Simulation summary

When MnFe₅Ni₆ (P4/mmm) (-3% biaxial strain in the (001) plane, other dimensions held) is calculated with GGA-PBE, the D(E) averaged from about 0.4 eV below to about 0.4 eV above EF is 0.871 states/eV per atom, the spin polarization around the Fermi energy is -2.26 % and the largest atomic spin magnetic moment is 2.484 μ_B.
Experimentally, HgS (cinnabar, P3121) has a highest zone-centre phonon of 347.6 cm⁻¹ (powder, Raman spectroscopy). When HgS (P63mc) is calculated with PET-MAD-S 1.6 (machine-learned potential) (remark: without LO-TO splitting), the highest-frequency Γ mode without LO–TO splitting is 279 cm-1.
We ran PET-OMAD-S (machine-learned potential) on TiWO5 (Amm2) (-1.2% biaxial strain in the (010) plane) and found that its volume is 12.7 Å3/atom.
When MgHg3S2Te2 (P3m1) is calculated with GGA-PBE, the E_f is -0.40 eV per atom.
When InGa₂AlSb₄ (R3m) (-1% biaxial strain in the (11-20) plane) is calculated with GGA-PBE, the volume is 31.3 Å3/atom.
We ran PET-MAD-S 1.6 (machine-learned potential) on CuPb₄Se₄S₄ (R3m) and found that its min. optical phonon freq. at Γ (imag. as negative) is 24.47 cm-1.
When ZrSi4C5 (R3m) is calculated with GFN1-xTB (tight binding), the volume is 12.4 Å3/atom.
When MgZnSSe (P3m1) (+3% biaxial strain in the (0001) plane, other dimensions held) is calculated with GGA-PBE, the mean nearest-neighbor separation is 2.500 Å, the shortest S–neighbor distance in the first coordination shell is 2.498 Å and the maximum distance from S to its first-shell neighbors is 2.498 Å.
When Hf₃ZrS₈ (P4̄m2) is calculated with GW (G₀W₀@PBE), the calculated band gap is 1.26 eV.
When antifluorite Li₂Te (Fm3̄m) (-3% uniaxial strain along [001]) is calculated with GW (G₀W₀@PBE), the calculated direct band gap is 4.664 eV.
Measurements on TiO2 (P42/mnm) find a formation enthalpy of -945 kJ/mol (rutile, 298 K). We ran SCAN on rutile TiO2 (P42/mnm) (remark: doubtful: it includes the strain energy of another functional's geometry) and found that its E_f is -3.42 eV per atom.
Measurements on Sb (A7 (Sb-I), R-3m) at ambient pressure find a = 4.301 Å (4 K, X-ray diffraction). Measurements on Sb (alpha (grey), rhombohedral, R-3m) at ambient pressure find a density of 6.68 g/cm³ (298 K). When rhombohedral Sb (R3̄m) (at 8 GPa) is calculated with GGA-PBE, the a-axis length is 4.231 Å, the c-axis lattice parameter is 10.54 Å, the density ρ is 7.428 g/cc, the mean nearest-neighbor separation is 2.912 Å, the shortest Sb–neighbor distance in the first coordination shell is 2.912 Å and the maximum distance from Sb to its first-shell neighbors is 2.912 Å.
In the lab, GdN (Fm-3m) shows a band gap of 0.95 eV (film, 95 nm, optical absorption). When GdN (Fm-3m) (-1% biaxial strain in the (110) plane) is calculated with r2SCAN+D3(BJ), the calculated band gap is 0.00 eV.
We ran LDA on CuAu-ordered InGaSb₂ and found that its volume is 30.7 Å3/atom.
When In₄PAs₃ (Amm2) is calculated with GGA-PBEsol, the a-axis length is 4.267 Å, the b is 8.538 Å, the c-axis lattice parameter is 12.08 Å, the density ρ is 5.397 g/cc and the mean nearest-neighbor separation is 2.594 Å.
When BiCoO2S (P4mm) is calculated with AM05 (remark: doubtful), the D(E) averaged from about 0.2 eV below to about 0.2 eV above EF is 0.769 states/eV per atom.
In the lab, In2Ge2O7 (C2/m) shows a band gap of 4.43 eV. When thortveitite-type In₂Ge₂O₇ is calculated with GGA-PBE, the calculated band gap is 1.76 eV.
We ran GGA-PBEsol on TaNb₃ (Fm3̄m) (remark: without LO-TO splitting) and found that its highest-frequency Γ mode without LO–TO splitting is 211 cm-1.
When SnCdS₂ (P4/mmm) is calculated with GGA-PBEsol (remark: doubtful), the Fermi-surface average of vF is 6.646 10⁵ m/s.
As measured, GaN (P63mc) has a volume of 11.52 Å³/atom (diffraction). When zinc-blende GaN is calculated with r2SCAN+D4, the volume is 11.3 Å3/atom.
We ran PET-OMAD-S (machine-learned potential) on TaNbV₂O₁₀ (P4) (remark: without LO-TO splitting) and found that its highest-frequency Γ mode without LO–TO splitting is 976 cm-1.
We ran SevenNet-l3i5 (machine-learned potential) on Sn₆PbSi₃ (Cm) and found that its volume is 31.6 Å3/atom.
When Mg₃S₂Se (P3̄m1) (-1% biaxial strain in the (11-20) plane) is calculated with LDA, the a-axis length is 3.670 Å, the c-axis lattice parameter is 8.955 Å, the density ρ is 3.407 g/cc, the mean nearest-neighbor separation is 2.572 Å, the shortest Se–neighbor distance in the first coordination shell is 2.635 Å and the maximum distance from Se to its first-shell neighbors is 2.652 Å.
When HfZrTiN₃ (C2/m) is calculated with MACE-MPA-0 (machine-learned potential), the E_f is -1.75 eV per atom.